Computed values

HfTiGe2 (space group Pmma) | PET-OMAD-S (machine-learned potential) | frequency of the lowest Γ-point optical mode (negative values denote imaginary frequencies): 45.20 cm⁻¹
body-centered tetragonal In | PBEsol | average DOS within approximately ±0.2 eV of the Fermi level: 0.442 states/eV per atom | average Fermi velocity: 15.18 10⁵ m/s | elastic modulus C11: 53.96 GPa | elastic modulus C12: 38.45 GPa | elastic modulus C13: 43.09 GPa | elastic modulus C33: 48.51 GPa [measured: C11 = 45.4 GPa (body-centered tetragonal, single crystal, 298 K, adiabatic), C12 = 39.5 GPa (single crystal, 293 K), C13 = 41.2 GPa (tetragonal, single crystal), C33 = 44.4 GPa (single crystal, 293 K)]
Hf2TaC3 (space group I4/mmm) | rSCAN | cell volume per atom: 12 Å3/atom
Co₆GeSi₂ (space group P-62m), on the lattice of Pd6GeSi2 | PBE | net magnetization: 0.7 μB/atom
SrSn3O4, sheet | PBEsol | average nearest-neighbor distance ⟨dNN⟩: 2.171 Å | out-of-plane distance between the outermost atoms: 2.249 Å | a: 4.259 Å | b-axis length: 7.087 Å | average Sr-site bond length (4 nearest neighbors): 2.354 Å
ZrTaWSi₆ (space group P2), +0.75% uniaxial strain along [010] | PET-MAD-S 1.6 (machine-learned potential) | elastic strain energy: 0.831 meV/atom | axial stress under uniaxial loading (tensile positive): 2.472 GPa
ordered SnS₀.₅Se₁.₅ (space group P-3m1), P-3m1 order with 25% unlike pairs | PBEsol+D3(BJ) (remark: doubtful: it relaxed to a cell whose proportions differ from the given one's by over 8%) | calculated VBM–CBM gap: 0.1 eV
BN (space group F-43m) | PET-OMAD-S (machine-learned potential) | K0: 364 GPa [measured: bulk modulus = 377 GPa (synchrotron powder diffraction in a diamond anvil cell to 66 GPa)]
CaCl₂, freestanding sheet | r2SCAN | average in-plane Young's modulus of the sheet: 25.67 N/m
NbW₂MoSe₈ (space group Imm2), at 4.5 GPa | TPSS (remark: doubtful) | average DOS within approximately ±0.4 eV of the Fermi level: 0.267 states/eV per atom
ordered In₀.₅Ga₀.₅P₀.₅As₀.₅ (space group Pmn2₁) | PBE0@PBE | calculated VBM–CBM gap: 1.6 eV
WZrS2Te2 (space group P-6m2), +1% biaxial strain in the (0001) plane | rVV10 | cell volume per atom: 25 Å3/atom
ordered Hf₀.₂₅Ti₀.₇₅O₂ (space group C2/m), -3% uniaxial strain along [010] | PBE | mh* (harmonic average over directions): 4.243 m_0
CuSrH₃ (space group Pm-3m) | rVV10 | average DOS within approximately ±0.2 eV of the Fermi level: 0.052 states/eV per atom
ordered Hf₀.₅Zr₀.₅SnSe₄ (space group C2), -2% biaxial strain in the (010) plane | PBEsol (remark: doubtful) | mh* (harmonic average over directions): 0.635 m_0
W₃VS₇Se (space group P3m1), -2% biaxial strain in the (0001) plane | PBE+D3(BJ) | average DOS within approximately ±0.4 eV of the Fermi level: 0.204 states/eV per atom | spin polarization around the Fermi energy: -13.98 % | largest atomic spin magnetic moment: 0.516 μB | elastic strain energy: 12.98 meV/atom | avg. in-plane stress (+ = tension): -5.949 GPa
In₃Cu₅O₄ (space group Cm), -3% biaxial strain in the (010) plane | PBEsol (remark: doubtful: the average over energy may be far from the value at the Fermi level itself, and can even change the other way) | average DOS within approximately ±0.4 eV of the Fermi level: 0.194 states/eV per atom
ordered Ge₀.₅Si₀.₅O₂ (space group I-4), -0.75% biaxial strain in the (110) plane | PBE | cell volume per atom: 16 Å3/atom
ordered In₀.₅Ga₀.₂₅Al₀.₂₅N (space group Pc), +1.6% biaxial strain in the (001) plane, other dimensions held | PBE | calculated min. direct gap: 0.591 eV
PdB3P3 (space group Amm2) | PET-OMAD-S (machine-learned potential) | E_f: 0.2 eV per atom
La₂O₂Se (space group P-3m1), +2% uniaxial strain along [0001] | LDA | average electron effective mass: 0.80 m_0
ordered Hf₀.₄Zr₀.₆Se₂ (space group C2/m) | PBE (remark: doubtful) | average DOS within approximately ±0.4 eV of the Fermi level: 0.339 states/eV per atom
RuCoNi2Si8 (space group R-3m) | PBE | E_f: -0.4 eV per atom
ordered AlTe₀.₅Se₀.₂₅S₀.₂₅ (space group P3m1) | PBE+D3(BJ) | cell volume per atom: 26 Å3/atom